Calculated properties

1. O₂Sn (Pnma): SCAN+rVV10 cell volume per atom 11.5 A^3/atom [experiment: O2Sn (P42/mnm): volume = 11.97 Å³/atom (diffraction)]
2. Y2ZrC2N (C2/m): hybrid DFT (HSE06) DOS within ~0.4 eV of EF 0.329 states/eV per atom, enthalpy of mixing ΔH_mix from the P-3m1 end members Y₂ZrN₃ and Y₂ZrC₃ -14.13 meV atom⁻¹
3. Ba₂P (Fm-3m): rSCAN computed bandgap energy 0.00 eV
4. Al₂GaN₄Sc (P3m1): DFT-PBEsol electron effective mass m* 0.93 m0
5. ordered BeSe₀.₅Te₀.₅ (I-42d): DFT-PBEsol static refractive index n(0) averaged over directions 2.638, birefringence Δn (ne − no) 0.004
6. S₂ScTl (P6₃/mmc): PET-OMAD-S+D3(BJ) (machine-learned potential) formation energy from the elements -1.52 eV/atom
7. AlSb (P4₂/mnm): r²SCAN+D3(BJ) (remark: doubtful: it includes the strain energy of another functional's geometry) formation energy from the elements -0.15 eV/atom [experiment: AlSb (cubic, F-43m): formation enthalpy = -50.2 kJ/mol (298 K)]
8. GeSi5C2 (Amm2): GFN1-xTB (tight binding) lowest optical phonon frequency at Γ (imaginary shown as negative) 66.67 cm⁻¹
9. NbSe₄W (Cm): BEEF-vdW cell volume per atom 22.6 A^3/atom
10. CdMgSSe (P3m1), -1% isotropic strain within the (0001) plane: DFT-PBEsol cell volume per atom 25.1 A^3/atom
11. Ca₂O₇V₂ (P-1), ε_[010] = +1.5%, uniaxial: DFT-PBEsol computed minimum direct band gap 2.906 eV [experiment: unstrained Ca2O7V2 (P-1): band gap = 2.67 eV (powder, UV-visible absorption edge)]
12. ScBi2SbS6 (P1), -2.4% uniaxial strain along [001]: DFT-PBEsol strain energy 2.038 meV atom⁻¹, axial stress under uniaxial loading (tensile positive) -1.033 GPa
13. AsCNaO (R-3): hybrid DFT (HSE06) computed bandgap energy 2.47 eV
14. CoSiSn (P2₁/m): DFT (r2SCAN) electron-phonon coupling constant λ 0.399, electron MFP at 300 K 6.899 nm
15. beta-Al₂O₅Ti (Cmcm): HLE17 computed bandgap energy 3.07 eV
16. Co₂MgSc₂ (Immm), under 1.5 GPa pressure: PBEsol+DMFT largest long-lived d-shell local moment in the paramagnetic state 0.124 μB, maximum instantaneous local moment of a d shell 1.386 μB, quasiparticle mass enhancement 1.245